Task: estimate the DFT (LDA) result for Co3Ni (No. 221) (6 GPa).
Answer: volume 10 Å³ per atom

Task: estimate the hybrid DFT (HSE06) result for YNiB2 (No. 38) (2 GPa).
Answer: DOS within ~0.2 eV of E_F 0.360 states/eV per atom and ⟨v_F⟩ 3.922 10⁵ m/s

Q: What does SOGGA11 give for K3AuSeS (No. 161) (remark: doubtful: it includes the strain energy of another functional's geometry)?
A: The E_form is -0.7 eV/atom.

Q: What does DFT-PBEsol give for InTaO4 (Cmmm) (-1% uniaxial strain along [100]) (remark: without LO-TO splitting)?
A: The ω_max(Γ) is 810 cm^-1.
As measured, unstrained InTaO4 (P2/c) has a highest zone-centre phonon of 829 cm⁻¹ (powder, Raman scattering).

Q: What does DFT-PBEsol give for Sc2Ni5RhB4 (No. 65)?
A: The polycrystalline shear wave velocity is 4.223 km s⁻¹ and the Debye temperature Θ_D from the average sound velocity is 637.1 K.

Task: estimate the hybrid DFT (HSE06) result for Zn3PdAg (No. 15).
Answer: volume 15 Å³ per atom

Q: What does DFT-PBEsol give for PbTaNbO6 (Cm)?
A: The static k value is 27.

Q: What does rVV10+SOC give for FeNiPt8 (No. 10) (remark: doubtful: it includes the strain energy of another functional's geometry)?
A: The formation energy referenced to the R-3m phases of FePt4 and NiPt4 is -12.38 meV atom⁻¹.

Task: estimate the TASK result for Cd6BeS7 (No. 160).
Answer: calculated band gap E_g 2.8 eV

Q: What does DFT (LDA) give for KNaGe2H6 (Pm) (remark: doubtful: the cell and its end members may not have kept one structure)?
A: The formation energy referenced to the P21/m phases of KGeH3 and NaGeH3 is 8.801 meV atom⁻¹.

Task: estimate the hybrid DFT (HSE06) result for Sr2InO3F (No. 129).
Answer: calculated band gap E_g 3.6 eV

Task: estimate the hybrid DFT (HSE06) result for Ba2PtH4 (No. 139) (fixed Sr2PtH4 cell).
Answer: calculated band gap E_g 2.5 eV

Task: estimate the DFT-PBEsol result for Ca2SnSe3 (No. 164).
Answer: second-order elastic constant C13 38.82 GPa, second-order elastic constant C33 86.79 GPa, second-order elastic constant C44 43.81 GPa, VRH Poisson's ratio 0.251, longitudinal sound velocity v_l (polycrystalline) 4.521 km s⁻¹ and polycrystalline shear wave velocity 2.608 km s⁻¹

Task: estimate the DFT (r2SCAN) result for ZrTi2Pt3Si3 (No. 156) (biaxial ε_∥ = -2%, (0001) plane) (remark: without LO-TO splitting).
Answer: ω_max(Γ) 333 cm^-1

Q: What does DFT-PBEsol give for TiTaMnNi (No. 216) (biaxial ε_∥ = +0.5%, (001) plane)?
A: The softest optical mode frequency at q = 0 (negative if unstable) is 172.3 cm^-1.

Q: What does HSE03 give for WC-type MoP (biaxial ε_∥ = -1.5%, (11-20) plane)?
A: The volume is 14 Å³ per atom.
Measurements on unstrained MoP (P-6m2) find a volume of 14.35 Å³/atom (diffraction).